Relaxed structures from a DFT study of SiGe (F-43m) with Cd on 1.56% of the Ge sites (3.7×10²⁰ cm⁻³); ordered alloy, periodic array of neutral dopants, at the undoped r2SCAN lattice

They can include metastable forms, forms that only their symmetry keeps from distorting, and reference structures, such as a clean host or a free molecule. Many lattices were held, and may come from another functional.

A doped cell (1 Cd, 63 Ge and 64 Si atoms), relaxed in r2SCAN on the undoped crystal's lattice:
128
Lattice="0 11.0936 11.0936 11.0936 0 11.0936 11.0936 11.0936 0" pbc="T T T"
Cd 0 0 0
Ge 2.785 2.785 0.01
Ge 5.547 5.547 0
Ge 8.309 8.309 0.01
Si 1.44 1.44 1.44
Si 4.171 4.171 1.386
Si 6.923 6.923 1.386
Si 9.653 9.653 1.44
Ge 2.785 0.01 2.785
Ge 0.01 2.785 2.785
Ge 5.545 2.773 2.773
Ge 2.773 5.545 2.773
Ge 8.321 5.548 2.773
Ge 5.548 8.321 2.773
Ge 11.083 8.309 2.785
Ge 8.309 11.083 2.785
Si 4.171 1.386 4.171
Si 1.386 4.171 4.171
Si 6.934 4.159 4.159
Si 4.159 6.934 4.159
Si 9.708 6.923 4.171
Si 6.923 9.708 4.171
Si 12.478 9.709 4.156
Si 9.709 12.478 4.156
Ge 5.547 0 5.547
Ge 2.773 2.773 5.545
Ge 8.321 2.773 5.548
Ge 0 5.547 5.547
Ge 5.547 5.547 5.547
Ge 11.094 5.547 5.547
Ge 2.773 8.321 5.548
Ge 8.321 8.321 5.545
Ge 13.865 8.322 5.546
Ge 5.547 11.094 5.547
Ge 11.094 11.094 5.546
Ge 8.322 13.865 5.546
Si 6.923 1.386 6.923
Si 4.159 4.159 6.934
Si 9.708 4.171 6.923
Si 1.386 6.923 6.923
Si 6.934 6.934 6.934
Si 12.48 6.932 6.932
Si 4.171 9.708 6.923
Si 9.707 9.707 6.934
Si 15.255 9.707 6.932
Si 6.932 12.48 6.932
Si 12.48 12.48 6.934
Si 9.707 15.255 6.932
Ge 8.309 0.01 8.309
Ge 5.548 2.773 8.321
Ge 11.083 2.785 8.309
Ge 2.773 5.548 8.321
Ge 8.321 5.545 8.321
Ge 13.865 5.546 8.322
Ge 0.01 8.309 8.309
Ge 5.545 8.321 8.321
Ge 11.094 8.32 8.32
Ge 16.641 8.322 8.322
Ge 2.785 11.083 8.309
Ge 8.32 11.094 8.32
Ge 13.868 11.094 8.32
Ge 5.546 13.865 8.322
Ge 11.094 13.868 8.32
Ge 8.322 16.641 8.322
Si 9.653 1.44 9.653
Si 6.923 4.171 9.708
Si 12.478 4.156 9.709
Si 4.171 6.923 9.708
Si 9.707 6.934 9.707
Si 15.255 6.932 9.707
Si 1.44 9.653 9.653
Si 6.934 9.707 9.707
Si 12.481 9.706 9.706
Si 18.031 9.709 9.709
Si 4.156 12.478 9.709
Si 9.706 12.481 9.706
Si 15.253 12.48 9.707
Si 6.932 15.255 9.707
Si 12.48 15.253 9.707
Si 9.709 18.031 9.709
Ge 8.309 2.785 11.083
Ge 5.547 5.547 11.094
Ge 11.094 5.546 11.094
Ge 2.785 8.309 11.083
Ge 8.32 8.32 11.094
Ge 13.868 8.32 11.094
Ge 5.546 11.094 11.094
Ge 11.094 11.094 11.094
Ge 16.642 11.094 11.094
Ge 8.32 13.868 11.094
Ge 13.868 13.868 11.094
Ge 11.094 16.642 11.094
Si 9.709 4.156 12.478
Si 6.932 6.932 12.48
Si 12.48 6.934 12.48
Si 4.156 9.709 12.478
Si 9.706 9.706 12.481
Si 15.253 9.707 12.48
Si 6.934 12.48 12.48
Si 12.481 12.481 12.481
Si 18.031 12.478 12.478
Si 9.707 15.253 12.48
Si 15.255 15.255 12.48
Si 12.478 18.031 12.478
Ge 8.322 5.546 13.865
Ge 5.546 8.322 13.865
Ge 11.094 8.32 13.868
Ge 8.32 11.094 13.868
Ge 13.868 11.094 13.868
Ge 11.094 13.868 13.868
Ge 16.641 13.865 13.865
Ge 13.865 16.641 13.865
Si 9.707 6.932 15.255
Si 6.932 9.707 15.255
Si 12.48 9.707 15.253
Si 9.707 12.48 15.253
Si 15.255 12.48 15.255
Si 12.48 15.255 15.255
Si 18.028 15.253 15.253
Si 15.253 18.028 15.253
Ge 8.322 8.322 16.641
Ge 11.094 11.094 16.642
Ge 13.865 13.865 16.641
Ge 16.64 16.64 16.64
Si 9.709 9.709 18.031
Si 12.478 12.478 18.031
Si 15.253 15.253 18.028
Si 18.028 18.028 18.028
